compound; symmetry; case; method; remark; result; experimental value
NiCu2; C2/m; (110) surface, 9.9 Å film; EAM (force field); -; surface energy 2.56 J/m2; -
LaMnAs; P4/nmm; (100) surface, 10.0 Å film; LDA; -; "density of states within about 0.2 eV of the Fermi level 0.994 states/eV per atom; spin polarisation near the Fermi level -21.71 %; largest spin moment on one atom 2.193 μB"; -
ZrCo2; Fd-3m; Hf substituting for Zr, 25% Hf; RPBE; -; density of states within about 0.4 eV of the Fermi level 1.251 states/eV per atom; -
CsGaSe3(010); P2_1/c, #14; 12.8 Å slab; vdW-DF-cx; -; ionization energy 4.12 eV; -
Ga5AlSb3P3; Cm, #8; -; PBE+D3(BJ); doubtful: it includes the strain energy of another functional's geometry; energy of mixing from Ga5AlSb6 and Ga5AlP6 in the Cm structure 41.39 meV/atom; -
MoTaTe4; P-6m2, #187; neutral native Te interstitial, 24-atom simulation cell; rev-vdW-DF2; -; largest shift of a host atom 1.325 Å; -
ZrWAlC; P-6m2, #187; Zr-site Ta, 1 out of 8; PBEsol; -; substitution energy 0.25 eV; -
Sn3PbSi4C5Ge3; Pm, #6; -; MACE-MPA-0 (machine-learned potential); -; "shear modulus (Hill average) 33.08 GPa; Young's modulus (Hill average) 88.27 GPa; highest zone-centre vibration of the computed cell 628.0 cm⁻¹; energy of mixing from Sn4Si4C5Ge3 and Pb4Si4C5Ge3 in the Pm structure -13.80 meV/atom; Poisson's ratio (Hill average) 0.334; longitudinal speed of sound in a polycrystal 4.843 km/s"; -
HfNbCN(11-20); P-6m2, #187; 7.4 Å slab; PBE; doubtful: it includes the strain energy of another functional's geometry; surface energy 1.60 J/m2; -
wurtzite indium antimonide(11-20); -; 4.7 Å slab; PBE; -; ionization energy 4.99 eV; InSb (F-43m): ionisation energy = 4.8 eV (photoemission threshold)
WC-type niobium nitride(11-20); -; 7.3 Å slab; PET-MAD-S 1.6 (machine-learned potential); -; surface energy 3.31 J/m2; -
Cs2CdF4; I4/mmm, #139; -; LDA; doubtful: it includes the strain energy of another functional's geometry; energy of formation -2.66 eV/atom; -
cesium triiodide (CsI3); Pnma, #62; -; PBE; -; volume 53.3 Å³/atom; volume = 47.45 Å³/atom (diffraction)
Mg3Zn2O5; C2/m; (100) surface, 8.7 Å film; SevenNet-0 (machine-learned potential); -; surface energy 2.27 J/m2; -
Heusler VMn2Al(110); Fm-3m, #225; 4.1 Å slab; MACE-MPA-0 (machine-learned potential); -; surface energy 2.26 J/m2; -
wurtzite cadmium selenide(10-10); -; 14.9 Å slab; bond-order (force field); -; surface energy 0.64 J/m2; -